{"compound": "FeNi4 intermetallic", "space_group": "I4/m, no. 87", "method": "r²SCAN", "formation energy from the elements [eV per atom]": -0.06}
{"compound": "barium lutetium sulfide (BaLu2S4)", "space_group": "Pnma, no. 62", "method": "an optimally tuned hybrid with spin-orbit coupling", "calculated E_gap [eV]": 3.20}
{"compound": "sodium yttrium bismuth oxide (Na5Y3Bi2O10)", "space_group": "C2/m, no. 12", "method": "HSE", "calculated E_gap [eV]": 3.40}
{"compound": "sodium nickel aluminum oxide (Na3Ni7Al6O24)", "space_group": "Amm2, no. 38", "method": "r²SCAN", "calculated smallest direct band-gap energy Eg,dir [eV]": 0.75}
{"compound": "La2Co4Al", "space_group": "P-6m2", "method": "r²SCAN", "density ρ [g/cc]": 7.15, "energy of cohesion [eV per atom]": 4.37, "DOS at the Fermi level [per eV per atom]": 0.69}
{"compound": "vanadium molybdenum oxide (V2MoO5)", "space_group": "Cmcm, no. 63", "method": "r2SCAN+U", "formation energy from the elements [eV per atom]": -2.30}
{"compound": "Ta24Os5Au3 intermetallic", "space_group": "P4/mmm, no. 123", "system": "(112) surface", "method": "r²SCAN", "surface energy γ [J/m^2]": 2.66}
{"compound": "In2MoO6", "space_group": "Pbcn", "method": "r²SCAN", "density ρ [g/cc]": 6.44, "energy relative to competing phases [meV per atom]": 49, "energy of cohesion [eV per atom]": 4.98}
{"compound": "CuCo2FeO5", "space_group": "P21", "method": "r2SCAN+U", "remark": "the magnetic order is undecided", "total magnetic moment per atom [μB/atom]": 0.26}
{"compound": "In2Ge2Te5", "space_group": "P1", "method": "r2SCAN+rVV10", "volume [Å³ per atom]": 31.9}
{"compound": "strontium copper oxide (Sr2Cu2O5)", "space_group": "Pbam, no. 55", "system": "(010) surface", "method": "r²SCAN", "surface energy γ [J/m^2]": 1.00}
{"compound": "titanium tantalum nitride (TiTaN3)", "space_group": "R3c, no. 161", "method": "r²SCAN", "density ρ [g/cc]": 8.17, "energy relative to competing phases [meV per atom]": 132, "energy of cohesion [eV per atom]": 6.74}
{"compound": "ZrNb3Fe8 intermetallic", "space_group": "P3m1, no. 156", "system": "(11-22) surface", "method": "GGA-PBEsol", "surface energy γ [J/m^2]": 3.01}
{"compound": "K2NaMnH6", "space_group": "Fm-3m", "method": "r²SCAN", "density ρ [g/cc]": 2.11, "energy relative to competing phases [meV per atom]": -5, "energy of cohesion [eV per atom]": 2.24}
{"compound": "bismuth manganese oxide (Bi2Mn4O9)", "space_group": "C2/c, no. 15", "method": "r²SCAN", "density ρ [g/cc]": 7.11, "energy relative to competing phases [meV per atom]": 59, "energy of cohesion [eV per atom]": 4.66}
{"compound": "Nb3Fe8Zn intermetallic", "space_group": "P3m1, no. 156", "method": "PBEsol+DMFT at 600 K with a fixed double counting", "magnetic-ion character at the poorer band edge in DMFT, set to 0 if gapless or if a wide band determines the gap [%]": 0.00}
{"compound": "titanium manganese hydride (Ti3Mn2H2)", "space_group": "I4/mmm, no. 139", "method": "r²SCAN", "G [GPa]": 60, "Young modulus [GPa]": 141}
{"compound": "copper aluminum oxide (Cu5AlO4)", "space_group": "P-1, no. 2", "method": "r²SCAN", "density ρ [g/cc]": 6.48, "energy relative to competing phases [meV per atom]": 68, "energy of cohesion [eV per atom]": 4.60, "DOS at the Fermi level [per eV per atom]": 0.12}
{"compound": "Ni4GaAl2 intermetallic", "space_group": "I4/mmm, no. 139", "system": "(105) surface, treated as non-magnetic", "method": "r²SCAN", "workfunction [eV]": 4.66}
{"compound": "Mg2HgCdTe4", "space_group": "I-4", "method": "HSE", "calculated E_gap [eV]": 1.99}
{"compound": "zirconium palladium boride (ZrPdB)", "space_group": "Cmmm, no. 65", "method": "r²SCAN", "calculated E_gap [eV]": 0.00}
{"compound": "SrAgBi intermetallic", "space_group": "Pnma, no. 62", "system": "(013) surface", "method": "r2SCAN+rVV10", "surface energy γ [J/m^2]": 0.75}
{"compound": "iridium molybdenum oxide (IrMoO5)", "space_group": "Cmc21, no. 36", "method": "r2SCAN+rVV10", "remark": "the magnetic order is undecided", "maximum on-site magnetic moment [Bohr magnetons]": 0.22, "μ0M [T]": 0.10, "magnitude of the spin polarisation P at the Fermi energy [%]": 36, "energy change from FM to the most stable non-FM ordering [meV per magnetic atom]": 0.0}
{"compound": "mackinawite (ferrous sulfide)", "space_group": "P4/nmm, no. 129", "method": "a Pourbaix diagram (r2SCAN, with tabulated energies of ions and oxides)", "maximum fraction of atoms other than O and H dissolved or released as gas at pH 0 between −0.2 and 0.2 V [%]": 100, "volume of oxygen-bearing solid products relative to the original volume at the maximum Pourbaix decomposition energy (pH 0, −0.2 to 0.2 V)": 0.00, "worst-case Pourbaix instability (pH = 0, E = −0.2 to 0.2 V) [eV per atom]": 0.40}